r2SCAN predicts that the (100) surface of Mn3Ni24Ge5 (space group Pm-3m) has a surface formation energy of 2.2 J m⁻². r2SCAN predicts that Mn₄CoNi₃As₄ (space group P4̄3m, cubic) has a largest local moment of 3.67 μ_B, a saturation magnetization of 1.00 T, an absolute DOS spin polarization at EF of 84 % and a FM stabilisation energy against the most favourable competing order of 119 meV per magnetic atom. r2SCAN gives MnTiN₂ (space group P3m1, trigonal) a μ₀M (noncollinearity allowed) of 0.00 T and a net magnetisation per magnetic atom with non-collinear spins allowed of 0.00 μ_B. r2SCAN gives Sn6Ge (space group P21) an average volume per atom of 33 Å³ per atom. r2SCAN+rVV10 gives VNi₃P₃ (space group P6₃/mcm, hexagonal) a ΔEf of -0.4 eV atom⁻¹. r2SCAN+U+rVV10 predicts that YCu₃CrTc₃O₁₂ (space group R3̄, rhombohedral) has a largest local moment of 2.34 μ_B, a saturation magnetization of 0.17 T and a FM stabilisation energy against the most favourable competing order of -169.5 meV per magnetic atom. diffusion Monte Carlo on cohesion (with LDA's fixed nodes, against r2SCAN) predicts that ScMgCCl (space group P6₃mc, hexagonal) has a diffusion Monte Carlo correction to the cohesive energy of -0.12 eV atom⁻¹. r2SCAN+U gives Ca2La2Cu3O8 (space group I4/mmm) an average volume per atom of 13 Å³ per atom. r2SCAN gives Co₂FeAl (space group Fm3̄m, cubic) an incompressibility of 205 GPa. r2SCAN+rVV10 predicts that LaTiSbS6 (space group Pmc21) has a ΔEf of -1.2 eV atom⁻¹. r2SCAN+U gives CsFeO2 (space group Pna21) a largest local moment of 3.71 μ_B, a saturation magnetization of 0.00 T and a FM stabilisation energy against the most favourable competing order of -301 meV per magnetic atom. Experiment gives CsFeO2 (Pbca) an ordered moment of 3.9 μB (for Fe, neutron powder diffraction). r2SCAN gives NbMoSn₂ (space group Pmma, orthorhombic) a ΔEf of 0.0 eV atom⁻¹. r2SCAN predicts that SrMo₂O₇ (space group P1, triclinic) has a ΔEf of -2.5 eV atom⁻¹. r2SCAN+DMFT at 600 K gives CuBeO₂ (space group P4₂/mmc, tetragonal) (double counting: following, bands: r2scan, kelvin: 600) a magnetic-ion contribution to the states at the poorer edge of the DMFT gap (0 if there is no gap or a wide band sets it) of 43 %. r2SCAN+rVV10 predicts that CoGaNbS₄ (space group P4̄m2, tetragonal) has a theoretical density of 4.78 g cm⁻³, a signed distance to the hull of all other phases (positive above) of 122 meV atom⁻¹, a cohesive energy Ec of 4.71 eV atom⁻¹ and a DOS(EF) of 0.36 per eV per atom. r2SCAN+rVV10 predicts that In₄As₂Se₃ (space group P1, triclinic) has a total magnetic moment per atom of 0.0 Bohr magnetons per atom. r2SCAN+rVV10 predicts that Bi₂RuO₅ (space group R3̄m, rhombohedral) has a theoretical density of 9.73 g cm⁻³, a signed distance to the hull of all other phases (positive above) of 225 meV atom⁻¹, a cohesive energy Ec of 4.33 eV atom⁻¹ and a DOS(EF) of 0.07 per eV per atom. r2SCAN gives a BaSr₂O₃(101̄2) slab (space group P3̄m1, trigonal) an ionization potential of 3.6 eV. r2SCAN gives GeTc₂O₆ (space group P3̄1m, trigonal) an average volume per atom of 10 Å³ per atom. r2SCAN gives Mn3Co2Ge5 (space group P-3m1) a ΔEf of -0.1 eV atom⁻¹. r2SCAN gives SrLaAl (space group P4̄m2, tetragonal) a theoretical density of 3.60 g cm⁻³, a signed distance to the hull of all other phases (positive above) of 36 meV atom⁻¹, a cohesive energy Ec of 3.38 eV atom⁻¹ and a DOS(EF) of 0.61 per eV per atom. r2SCAN gives VCo₁₂Ni₁₀B₆ (space group Fm3̄m, cubic) a theoretical density of 8.39 g cm⁻³, a cohesive energy Ec of 5.12 eV atom⁻¹ and a DOS(EF) of 1.059 per eV per atom. r2SCAN predicts that V₄CoGa₃ (space group P4̄m2, tetragonal) has a ΔEf of -0.2 eV atom⁻¹. r2SCAN+U+rVV10 gives TiTa₃O₆ (space group R3̄, rhombohedral) an incompressibility of 175 GPa. r2SCAN+rVV10 gives PdIn₂Se₄ (space group Imma, orthorhombic) an average volume per atom of 25 Å³ per atom. r2SCAN+rVV10 gives SiF4 (space group I-43m) an incompressibility of 12 GPa. r2SCAN gives MnFe₅B₃ (space group Cmcm, orthorhombic) a theoretical density of 7.19 g cm⁻³, a signed distance to the hull of all other phases (positive above) of 36 meV atom⁻¹, a cohesive energy Ec of 5.24 eV atom⁻¹ and a DOS(EF) of 0.35 per eV per atom. r2SCAN+rVV10 predicts that CdTe (space group P4₂/mnm, tetragonal) has an average volume per atom of 36 Å³ per atom. Experiment gives CdTe (F-43m) a volume of 34.01 Å³/atom (diffraction). r2SCAN predicts that the (111) surface of Na2WS4 (space group Fd-3m) has a surface formation energy of 0.3 J m⁻². r2SCAN predicts that Zn₃WO₆ (space group Pa3̄, cubic) has a ΔEf of -1.9 eV atom⁻¹. HSE06 predicts that Be3Al2C3 (space group P3m1) has a theoretical smallest valence-to-conduction band separation at the same k-point of 3.04 eV. r2SCAN+rVV10 predicts that the (101) surface of NaSrP (space group P4/nmm) has a surface formation energy of 0.7 J m⁻².